Calculated properties

KSeO₂Cl (space group P2₁/m, No. 11) | RS-DDH | calculated E_gap: 3.47 eV
LuO₃ (space group Cmcm, No. 63), (001) in-plane biaxial strain of +1% | AM05 | calculated E_gap: 0.00 eV
InAl3Sb2As2 (space group Cm) | B1WC | calculated E_gap: 0.70 eV
MgBePb₂As₄ (space group I-4, No. 82) | HSE12s | calculated E_gap: 0.42 eV
ZrNi6Al (space group P4/mmm), at 16 GPa | r2SCAN+SOC | calculated E_gap: 0.00 eV
ScHBrI (space group R3m, No. 160) | HSE12 | calculated E_gap: 3.36 eV
Li2PdF3Cl (space group Amm2) | HISS | calculated E_gap: 3.25 eV
AlBNP (space group Pmm2), -3% biaxial strain in the (010) plane, other dimensions held | HSE06 | calculated E_gap: 0.00 eV
PdSn2 (space group Pnnm) | HSE06 | calculated E_gap: 0.00 eV [lab value: PdSn2 (phase not stated): band gap = 0 eV (a metal, no gap)]
SrGa₂O₄ (space group P2₁, No. 4) | HSE06 | calculated E_gap: 4.81 eV [lab value: SrGa2O4 (phase not stated): optical gap = 4.7 eV (optical absorption)]
NaLaRuH₆ (space group F-43m, No. 216) | evGW0@r2SCAN | calculated E_gap: 3.89 eV
Cu2Sb-type MnAlGe (space group P4/nmm, No. 129), at 10 GPa | PBEsol | calculated E_gap: 0.00 eV [lab value: MnAlGe (P4/nmm) at ambient pressure: band gap = 0 eV (metallic, no gap)]
Ba3FeBi2O9 (space group P-3m1), +2.25% shear strain between [11-20] and [1-100] | r2SCAN+rVV10 | calculated E_gap: 0.00 eV
Sc₂MgO₄ (space group R3m, No. 160) | HSE06 | calculated E_gap: 4.60 eV
YCuTe₂ (space group P3m1, No. 156) | HSE06 | calculated E_gap: 1.28 eV [lab value: YCuTe2 (low-temperature trigonal, P-3m1): band gap = 0.6 eV (ceramic)]
GeSi₅ (space group Imm2, No. 44), at 6 GPa | PBEsol+SOC | calculated E_gap: 0.31 eV